Simulation summary

DFT (PBE) run on cristobalite-type boron orthophosphate, +1% uniaxial strain along [100] finished: cell volume per atom = 11.1 Å^3/atom; vs experimental value: unstrained BPO4 (I-4): volume 10.38 Å³/atom (diffraction)